Simulation summary

| crystal | symmetry | case | experiment | method | cell volume per atom [Å3/atom] |
|---|---|---|---|---|---|
| monoclinic Ti8Sn15TeO48 | Cm | - | - | HSE06 | 11.5 |
| tetragonal MgNiO2 | I4/mmm | - | - | HSE06 | 9.2 |
| monoclinic ZrMoO4 | P21/c | - | - | SCAN | 11.6 |
| tetragonal Cs2LiAlAs2 | P-4m2 | - | - | optB86b-vdW | 27.9 |
| high-pressure clinoenstatite (MgSiO3) | - | - | MgSiO3 (Pbca): volume 10.39 Å³/atom (diffraction) | r2SCAN | 10.1 |
| ZrTaSi2PS | P21/m | - | - | r2SCAN | 16.2 |
| orthorhombic Mg4As2O | Pnma | - | - | r²SCAN+rVV10 | 20.2 |
| tetragonal CsSc2ThTe2 | P4mm | - | - | r2SCAN | 32.4 |
| monoclinic OsSbSe | P21/c | - | - | r²SCAN+rVV10 | 20.0 |
| monoclinic BaLaPd2 | P21/m | - | - | r2SCAN | 28.1 |
| trigonal SbAsTe3 | P3c1 | without spin polarization | - | r²SCAN+rVV10 | 31.8 |
| tetragonal Tl2GeSiTe4 | I-42m | - | - | r²SCAN+rVV10 | 31.4 |
| tetragonal MgZn2Be2Te5 | I-4m2 | - | - | SCAN | 26.8 |
| rhombohedral ScAlN2 | R-3m | - | - | r2SCAN | 9.8 |
| rhombohedral CeThN2 | R-3m | - | - | r2SCAN | 17.0 |
| monoclinic Cu2Zn3SiS6 | Cm | - | - | HSE06 | 19.0 |